ScAl$_{3}$N$_{4}$ in Pm$\bar{3}$m, neutral Al on the Sc site, 32 atoms/cell by PBE -> calculated largest gap near E$_{F}$ 2.478 eV, calculated energy gap between occupied and unoccupied states 2.478 eV
gamma-tin(IV) nitride, neutral Sn vacancy (4-fold site), 28 atoms/cell by HSE06 -> calculated largest gap near E$_{F}$ 0.590 eV, calculated energy gap between occupied and unoccupied states 0.000 eV, total magnetic moment per cell 4 μB, largest single-site spin moment (m$_{max}$) 0.615 μB; vs measured: undoped Sn3N4 (γ, spinel, Fd-3m): band gap = 1.55 eV
SnSi$_{2}$C$_{3}$ in P3m1, neutral C on the Si site (site 2 of 2), 54 atoms/cell by r2SCAN0 -> calculated largest gap near E$_{F}$ 2.337 eV, calculated energy gap between occupied and unoccupied states 2.337 eV
LiC in Immm, neutral Li vacancy, 32 atoms/cell by LDA -> calculated largest gap near E$_{F}$ 3.228 eV, calculated energy gap between occupied and unoccupied states 0.000 eV
Mg3InGaO6 in R3m, N substituting for O (site 3 of 6), 1 in 18 by HSE06@PBE (remark: doubtful) -> calculated largest gap near E$_{F}$ 1.977 eV
tungsten telluride, Ta-on-W substitution in a sheet, dopant: Ta, 14.3% by HSE06 (remark: doubtful: the moment doesn't fit the electron count, so bands are partly filled on this k-mesh) -> calculated largest gap near E$_{F}$ 1.306 eV, calculated energy gap between occupied and unoccupied states 0.000 eV, total magnetic moment per cell 0.500 μB, largest single-site spin moment (m$_{max}$) 0.062 μB
Al$_{4}$P$_{3}$As in Amm2, neutral P vacancy (site 2 of 2), 32 atoms/cell by HSE06@PBE -> calculated largest gap near E$_{F}$ 1.154 eV, calculated energy gap between occupied and unoccupied states 0.491 eV, total magnetic moment per cell 1 μB, largest single-site spin moment (m$_{max}$) 0.074 μB
SnSiO$_{4}$ in P2$_{1}$, neutral O vacancy (site 2 of 4), 24 atoms/cell by HSE06 -> calculated largest gap near E$_{F}$ 4.214 eV, calculated energy gap between occupied and unoccupied states 4.214 eV
thallium bismuth sulfide in R$\bar{3}$m, neutral S vacancy, 28 atoms/cell by PBEsol -> calculated largest gap near E$_{F}$ 0.576 eV, calculated energy gap between occupied and unoccupied states 0.576 eV; vs measured: undoped TlBiS2 (R-3m): band gap = 0.4 eV
Ag3AsS3 in R3c by r2SCAN+D3(BJ) -> calculated largest gap near E$_{F}$ 1.333 eV, calculated energy gap between occupied and unoccupied states 1.333 eV; vs measured: band gap = 2.0 eV (approximate)
SnSSe in P3m1, P-on-Se substitution (site 2 of 3), 1/12 substitution by HSE06 -> calculated largest gap near E$_{F}$ 0.616 eV, total magnetic moment per cell 1 μB, largest single-site spin moment (m$_{max}$) 0.210 μB; vs measured: SnSSe (alloy, P-3m1): band gap = 1.59 eV (nanostructure, diffuse reflectance)
InGaAl2Se6 in Cm, Ge substituting for Al (4-fold site), 25% Ge by r²SCAN -> calculated largest gap near E$_{F}$ 0.656 eV, calculated energy gap between occupied and unoccupied states 0.000 eV
AlGa$_{4}$As$_{5}$ in I$\bar{4}$, Sn-on-As substitution (next to 4 Ga), 1/15 substitution by PBEsol -> calculated largest gap near E$_{F}$ 0.516 eV, calculated energy gap between occupied and unoccupied states 0.000 eV; vs measured: Al0.2Ga0.8As (alloy, F-43m): band gap = 1.7 eV (film, host layers of quantum well solar cell)
HfZr$_{3}$O$_{8}$ in I$\bar{4}$2m, neutral H at an interstitial site, 24 atoms/cell by LDA -> calculated largest gap near E$_{F}$ 3.804 eV, calculated energy gap between occupied and unoccupied states 0.000 eV
GaScAl2O6 in R3 by PBE -> calculated largest gap near E$_{F}$ 4.670 eV, calculated energy gap between occupied and unoccupied states 4.670 eV
2H-SiC in P63mc, neutral C vacancy, under +1.5% of biaxial strain in the (0001) plane, 36-atom cell by PBE -> calculated largest gap near E$_{F}$ 1.482 eV, calculated energy gap between occupied and unoccupied states 0.000 eV; vs measured: undoped SiC (2H, P63mc): band gap = 3.3 eV
Hf3ZrO8 in P1 by revPBE -> calculated largest gap near E$_{F}$ 4.036 eV, calculated energy gap between occupied and unoccupied states 4.036 eV
WMo$_{3}$S$_{7}$Te in P3m1 by GFN1-xTB (tight binding) -> calculated largest gap near E$_{F}$ 0.540 eV, calculated energy gap between occupied and unoccupied states 0.540 eV
caesium tetrafluorobromate in C2/m, Se-on-Br substitution (site 2 of 2), 1/4 substitution by HSE06@PBE (remark: doubtful) -> calculated largest gap near E$_{F}$ 2.644 eV
Al$_{2}$AsSb in P3m1 by r²SCAN -> calculated largest gap near E$_{F}$ 0.875 eV, calculated energy gap between occupied and unoccupied states 0.875 eV
WMoSe2Te2 in Pm, Ta substituting for Mo, 1 in 4 by rev-vdW-DF2 -> calculated largest gap near E$_{F}$ 0.783 eV, calculated energy gap between occupied and unoccupied states 0.000 eV
Zn2SSe in P3m1, P substituting for Se (site 3 of 3), 11.1% P by r²SCAN (remark: doubtful) -> calculated largest gap near E$_{F}$ 1.880 eV
InFe3O6 in R3 by WC -> calculated largest gap near E$_{F}$ 0.531 eV, calculated energy gap between occupied and unoccupied states 0.531 eV
Y$_{4}$HfZrO$_{10}$ in Amm2 by r²SCAN -> calculated largest gap near E$_{F}$ 4.768 eV, calculated energy gap between occupied and unoccupied states 4.768 eV